formula  space group  method  remark  magnetic moment [μB/atom]  expt.
B2 LuIr  Pm-3m  r²SCAN+rVV10  -  0.00  -
Al4W  Cm, monoclinic  AM05  -  0.00  -
CuCdSe2O6  P21/c, monoclinic  optB88-vdW  in its own antiferromagnetic order  0.00  -
C14 Os2Y  P63/mmc, hexagonal  HSE06+D3  -  0.10  -
Th3Si2  P4/mbm, tetragonal  r²SCANh  -  0.00  -
CeN (cerium nitride)  Fm-3m, cubic  PBE+D3  -  0.10  -
CrAs (chromium arsenide)  Pnma, orthorhombic  SCAN  in its own antiferromagnetic order  0.00  CrAs (zincblende, F-43m): saturation moment per atom 1.5 μB (film, 300 K, epitaxial on GaAs(001), field in plane, SQUID magnetometry)
IrNb3  Pm-3n, cubic  AM05  -  0.00  -
Yb2CdS4  Fd-3m  DFT (PBEsol)  in its own antiferromagnetic order  0.00  -
CuV2S4  Fd-3m  rVV10  in its own antiferromagnetic order  0.00  -
cubic Laves phase Fe2Zr  -  B3LYP  -  1.34  net moment 1.15 μB/atom (at 4.2 K, from the saturation magnetisation, on a single crystal)
cubic perovskite rubidium cobalt fluoride  -  LAK  in its own antiferromagnetic order  0.00  -
orthoferrite ytterbium ferrite  -  RPBE  -  0.10  saturation moment per atom 0.009 μB (orthoferrite, in a saturating field, weak ferromagnetic moment of canted antiferromagnet)
WCl4 (tungsten tetrachloride)  C2/m, monoclinic  revPBE+D3  -  0.00  -
green phase Y211  -  BLYP  in its own antiferromagnetic order  0.00  -
triclinic CuWO4  P-1  rev-vdW-DF2  in its own antiferromagnetic order  0.00  -